HfZrGe2As2 in P4mm
functional: GGA-PBEsol
elastic constant C44: 55.36 GPa
Drude plasma energy (mean over directions): 5.128 eV
Drude plasma energy (in the basal plane): 6.010 eV
Drude plasma energy (along c): 2.577 eV
resistivity times mean free path, ρλ (mean over directions): 14.98 10⁻¹⁶ Ω m²
resistivity times mean free path, ρλ (in the basal plane): 11.11 10⁻¹⁶ Ω m²

ordered HgGe0.5Si0.5Sb2 in I-4, tetragonal
functional: r2SCAN0
volume: 30.2 Å³ per atom

ordered Mg0.5Hg0.5Se in I-42d, tetragonal, +2% [001] uniaxial strain
functional: TM
energy relative to the unstrained cell: 0.745 meV/atom
uniaxial stress, positive in tension: 0.453 GPa

Ba1 O3 in Aea2, orthorhombic
functional: HSE06 hybrid DFT
calculated smallest direct gap: 4.300 eV
hole mass (harmonic mean over directions): 2.348 m_e
shear modulus (Hill average): 15.72 GPa
Young's modulus (Hill average): 42.62 GPa
Poisson's ratio (Hill average): 0.356
longitudinal speed of sound in a polycrystal: 3.938 km/s

Cd1 Se2 Sn1 in P4/mmm, tetragonal, lattice parameters set to CdHgSe2 values
functional: WC
remark: without LO-TO splitting
highest zone-center phonon: 167 cm⁻¹

Au1 Ca2 Cu1 O4 in P4/mmm, tetragonal
functional: MACE-MPA-0 (machine-learned potential)
formation energy: -1.70 eV per atom

alpha-tin(II) sulfide, -2.25% uniaxial deformation along [010], cell otherwise fixed
functional: AM05+SOC
calculated smallest direct gap: 1.004 eV
lab value: unstrained SnS (alpha-SnS, orthorhombic Pnma): smallest direct gap = 1.3 eV (single crystal, 300 K, spectroscopic ellipsometry)

Br1 Cl1 N1 in P-1, triclinic, +2.4% biaxial strain parallel to (100)
functional: r2SCAN+D3(BJ)
remark: without LO-TO splitting
highest zone-center phonon: 2407 cm⁻¹

BaAuIn3 in I4mm
functional: PET-MAD-S 1.6 (machine-learned potential)
volume: 27.8 Å³ per atom

ordered Al0.5Ga0.5SbO4 in P2, monoclinic, under biaxial strain of +1% in the (001) plane, other dimensions fixed
functional: AM05
calculated smallest direct gap: 1.773 eV

Sn2 Te6 Zr1 in C2/m, monoclinic
functional: optB86b-vdW
density of states within about 0.2 eV of the Fermi level: 0.646 states/eV per atom

Co2 Ni1 Pt1 in I4/mmm, tetragonal, under biaxial strain of -3% in the (100) plane, other dimensions fixed
functional: AM05
magnetic moment: 1.11 μB per atom

Ti4 Zn1 in I4/mmm, tetragonal, +2.4% biaxial strain parallel to (100)
functional: r2SCAN meta-GGA
volume: 17.0 Å³ per atom

lithium iodide (LiI) in P63/mmc, hexagonal
functional: r2SCAN meta-GGA
calculated band gap: 4.49 eV
lab value: LiI (Fm-3m): band gap = 5.9 eV

C4 Si2 Ti5 W1 in P3m1, trigonal
functional: r2SCAN meta-GGA
density: 6.119 g/cm³
mean distance to the nearest neighbour: 2.202 Å
lattice constant a: 3.072 Å
lattice constant c: 17.51 Å
mean distance from the W site to its 3 nearest neighbours: 2.119 Å

Au1 Ba2 N1 in R-3m, rhombohedral
functional: PET-OMat-S (machine-learned potential)
elastic constant C44: 19.32 GPa
Poisson's ratio (Hill average): 0.301
longitudinal speed of sound in a polycrystal: 2.822 km/s
transverse speed of sound in a polycrystal: 1.505 km/s
elastic Debye temperature: 161.9 K

Cu2 Ga2 Y1 in I4/mmm, tetragonal
functional: HSE06 hybrid DFT
density of states within about 0.2 eV of the Fermi level: 0.369 states/eV per atom

La1 O2 in C2/m, monoclinic
functional: BEEF-vdW
volume: 15.9 Å³ per atom

Cl1 Na3 O4 Te1 in P-43m, cubic
functional: MACE-MPA-0 (machine-learned potential)
formation energy: -1.57 eV per atom

K1 Na1 O4 Se1 in I-4, tetragonal
functional: MS-B86bl
volume: 22.2 Å³ per atom

Hf1 Mg1 O6 Sc2 in R3, rhombohedral
functional: SevenNet-0 (machine-learned potential)
shear modulus (Hill average): 72.17 GPa
Young's modulus (Hill average): 187.7 GPa
elastic constant C11: 269.6 GPa
elastic constant C12: 126.1 GPa
elastic constant C13: 100.5 GPa
elastic constant C33: 228.1 GPa

Cr4 Ru1 in I4/m, tetragonal, +2% biaxial strain parallel to (001)
functional: WC
density of states within about 0.2 eV of the Fermi level: 1.195 states/eV per atom

In1 Li2 Pt1 in P4/mmm, tetragonal
functional: HSE06 hybrid DFT
calculated band gap: 0.00 eV

Cs1 Li1 O2 Zn1 in I-4m2, tetragonal
functional: GGA-PBEsol
remark: doubtful
hole mass (harmonic mean over directions): 2.053 m_e